How well do first-principles methods describe Ca5Ge3O11 (P-1)?

Volume: calculated: r²SCAN+rVV10 13.45 Å³/atom; DFT-r2SCAN 13.67 Å³/atom; r²SCANh 13.59 Å³/atom | lab: 13.60 Å³/atom (diffraction)